Computed values

formula; space group; system; theory; remark; result; experimental value
trigonal Cs2LiRhF6; P-3m1; under uniaxial strain of +2% in the [11-20] direction, other dimensions fixed; PBEsol; -; "mean distance to the nearest neighbour 2.211 Å; shortest distance from Rh to its first shell of neighbours 1.981 Å; longest distance from Rh to its first shell of neighbours 1.982 Å"; -
hexagonal Laves phase Mn2Co3Ge; -; -1.5% isotropic strain within the (11-20) plane; r2SCAN; -; "lattice constant a 4.728 Å; lattice constant c 7.676 Å; density 7.928 g/cm³; mean distance to the nearest neighbour 2.441 Å; shortest distance from Mn to its first shell of neighbours 2.736 Å; longest distance from Mn to its first shell of neighbours 2.958 Å"; unstrained Mn2Co3Ge (P63/mmc): a = 4.803, c = 7.739 Å (X-ray diffraction)
trigonal MoRuIrO6; P-3m1; 4 GPa; r2SCAN; -; "lattice constant a 3.474 Å; lattice constant c 16.57 Å; density 9.306 g/cm³; mean distance to the nearest neighbour 2.078 Å; shortest distance from Ru to its first shell of neighbours 2.057 Å; longest distance from Ru to its first shell of neighbours 2.119 Å"; -
trigonal Mn2FePd9; P-3m1; -; r2SCAN; -; "density 10.60 g/cm³; mean distance to the nearest neighbour 2.733 Å; lattice constant a 5.495 Å; lattice constant c 6.732 Å; mean distance from the Pd site to its 12 nearest neighbours 2.748 Å"; -
monoclinic Ti2Cr6C4AsP3; Cm; -; PBEsol; -; net magnetic moment 0.17 μB per atom; -
hexagonal Ca3Ta2O3S4; P63; -; SevenNet-l3i5 (machine-learned potential); -; bulk modulus 53 GPa; -
monoclinic MnZnF4; C2/c; -; r2SCAN; -; "shear modulus (Hill average) 24.31 GPa; Young's modulus (Hill average) 65.80 GPa; largest spin moment on one atom 4.414 μB; energy relative to the P-1 structure 45.09 meV/atom; Poisson's ratio (Hill average) 0.354; longitudinal speed of sound in a polycrystal 4.787 km/s"; -
triclinic Cu2CdSnTe4; P1; -; r2SCAN; -; volume 30.4 Å³ per atom; -
rhombohedral graphite (C); R-3m; -1% [0001] uniaxial strain; r2SCAN+rVV10; -; "reflectance at 589 nm 27.55 %; refractive index at 589 nm 2.538; extinction coefficient at 589 nm 1.222; refractive index at 193 nm 0.835; extinction coefficient at 193 nm 0.641"; unstrained C (diamond, Fd-3m): refractive index = 2.419 (visible)
trigonal Ta4Cr2C3; P3m1; -; HSE06; -; volume 12.3 Å³ per atom; -
tetragonal FeIrPt6; I4/mmm; +2% isotropic strain within the (001) plane; LDA; -; "density of states within about 0.2 eV of the Fermi level 0.949 states/eV per atom; spin polarisation near the Fermi level 11.32 %; largest spin moment on one atom 2.937 μB; energy relative to the unstrained cell 12.84 meV/atom; mean in-plane stress, positive in tension 6.960 GPa"; -
CsBe4P3; P4/mmm; -; HSE06; -; theoretical band gap 1.47 eV; -
monoclinic SrN; C2/m; shear strain of +2.25% between the [100] and [010] directions; r2SCAN; -; theoretical band gap 0.00 eV; -
orthorhombic PbMg2O3; Immm; -; r2SCAN; -; hole mass (harmonic mean over directions) 0.474 m_e; -
triclinic C16H11IO; P1; -; HSE06+D3; -; "theoretical smallest direct gap 3.027 eV; hole mass (harmonic mean over directions) 2.805 m_e"; -
monoclinic La2RhPdB2N2; C2; -; BEEF-vdW; -; density of states within about 0.4 eV of the Fermi level 0.329 states/eV per atom; -
orthorhombic MoPd3Rh5; Imm2; -; AM05; doubtful: it includes the strain energy of another functional's geometry; formation energy -0.07 eV per atom; -
tetragonal Ag3InAl2Se6; I-4; 4 GPa; r2SCAN; -; "lattice constant a 5.947 Å; lattice constant c 32.79 Å; density 5.534 g/cm³; mean distance to the nearest neighbour 2.434 Å; shortest distance from In to its first shell of neighbours 2.558 Å; longest distance from In to its first shell of neighbours 2.559 Å"; -
rhombohedral GdOH; R-3m; +1.5% isotropic strain within the (0001) plane; PBEsol+SOC; -; net magnetic moment 2.32 μB per atom; -
Hf3In2; R-3m; -; rSCAN; -; theoretical band gap 0.00 eV; -
monoclinic RhAg3Cu4; P2/m; +2.4% isotropic strain within the (001) plane; SCAN+rVV10; -; density of states within about 0.2 eV of the Fermi level 0.489 states/eV per atom; -
orthorhombic Ag3Sn5; Pmmm; -; PBEsol; -; volume 22.5 Å³ per atom; -
cubic ZrPt2In; Pm-3m; -; r2SCAN; -; "density 13.38 g/cm³; mean distance to the nearest neighbour 2.820 Å; lattice constant a 6.665 Å"; -
CBrN; R3m; -; MACE-MPA-0+D3(BJ) (machine-learned potential); -; formation energy 0.30 eV per atom; CBrN (Pmmn): formation enthalpy = 33.58 kcal/mol (298 K)